{"formula": "Ca2Pd3AuAs4", "sg": "P-4m2", "case": "neutral As vacancy (site 2 of 3), 40-atom cell, from the pure elements", "xc": "r²SCAN+SOC", "remark": "doubtful: it includes the strain energy of another functional's geometry", "formation energy E_f [eV]": 0.88}
{"formula": "CdHg4S5", "sg": "I-4", "xc": "Stillinger-Weber (force field)", "cell volume per atom [A^3/atom]": 25.1}
{"formula": "Pt2CuAl", "sg": "P4/mmm", "case": "Li substituting for Pt, 1 in 16", "xc": "PET-OMAD-S (machine-learned potential)", "energy of substitution [eV]": 0.65}
{"formula": "Sc₅PSe₄", "sg": "I4/m", "case": "chlorine atom occupying a selenium lattice site, 1 out of 12", "xc": "DFT (r2SCAN)", "D(E) averaged from about 0.4 eV below to about 0.4 eV above E_F [states/eV per atom]": 0.476}
{"formula": "Bi₂Sb₄S₃Te₆", "sg": "Cm", "case": "two-dimensional crystal, 1L", "xc": "r²SCAN+D3(BJ)", "cleavage energy E_cl [J m-2]": 0.30}
{"formula": "ScZr₄N₄", "sg": "I4/m", "case": "yttrium atom occupying a scandium lattice site, 1 out of 4", "xc": "SevenNet-0 (machine-learned potential)", "energy of substitution [eV]": 0.55}
{"formula": "Hf₃FeCo₂", "sg": "P3̄m1", "case": "neutral antisite hafnium on the cobalt sublattice (site 2 of 3), 36 atoms per supercell", "xc": "DFT (PBEsol)", "D(E) averaged from about 0.4 eV below to about 0.4 eV above E_F [states/eV per atom]": 0.838, "spin polarisation in the vicinity of the Fermi level [%]": 6.03, "total spin magnetic moment of the cell [Bohr magnetons]": 7.268, "largest atomic spin magnetic moment [Bohr magnetons]": 0.735}
{"formula": "Ba₂AuZn₃", "sg": "Fmmm", "case": "copper atom occupying a gold lattice site, 1 out of 4", "xc": "DFT (r2SCAN)", "a-axis length [angstrom]": 9.156, "b [angstrom]": 9.282, "cell length c [angstrom]": 15.78, "average distance from the impurity site to the 3 nearest atoms [angstrom]": 2.577, "volume change per atom [%]": -0.559}
{"formula": "IrPd₅(112̄0) surface", "sg": "P6̄m2", "case": "5.5 Å thick film", "xc": "hybrid DFT (HSE06)", "remark": "doubtful: it includes the strain energy of another functional's geometry", "specific surface energy [J m-2]": 1.67}
{"formula": "Zr₆VGa₂(101̄0) surface", "sg": "P6̄2m", "case": "19.6 Å thick film", "xc": "vdW-DF3-opt2", "calculated VBM–CBM gap [eV]": 0.00}
{"formula": "Bi2S3O12", "sg": "C2/c", "case": "Nb substituting for S (site 1 of 2), 1 in 6", "xc": "DFT (PBEsol)", "energy of substitution [eV]": -1.33}
{"formula": "fluorite-type cobalt disilicide", "case": "germanium atom occupying a cobalt lattice site, 1 out of 8", "xc": "DFT (r2SCAN)", "D(E) averaged from about 0.4 eV below to about 0.4 eV above E_F [states/eV per atom]": 0.203}
{"formula": "GeO₂ (germania)", "sg": "C2/m", "case": "(001) surface, 10.6 Å thick film", "xc": "AM05", "CBM depth below vacuum [eV]": 5.54}
{"formula": "post-perovskite magnesium metagermanate", "case": "hafnium atom occupying a magnesium lattice site, 1 out of 6", "xc": "hybrid DFT (HSE06)", "calculated widest band gap in the vicinity of the Fermi level [eV]": 2.883, "calculated HOMO-LUMO gap [eV]": 2.883, "experiment": "undoped MgGeO3 (Pbca): optical gap = 5.68 eV (polycrystal, 295 K, diffuse reflectance)"}
{"formula": "Hf₃Pd₂NiGaAl₂", "case": "(010)-oriented slab, ~12 Å thick ({10-10} of the parent hexagonal lattice), outermost Pd replaced by Au", "xc": "hybrid DFT (HSE06)", "calculated VBM–CBM gap [eV]": 0.00}
{"formula": "Cu₂HgSnS₂Te₂", "sg": "Fmm2", "case": "indium atom occupying a mercury lattice site, 1 out of 4", "xc": "DFT (r2SCAN)", "D(E) averaged from about 0.4 eV below to about 0.4 eV above E_F [states/eV per atom]": 0.145}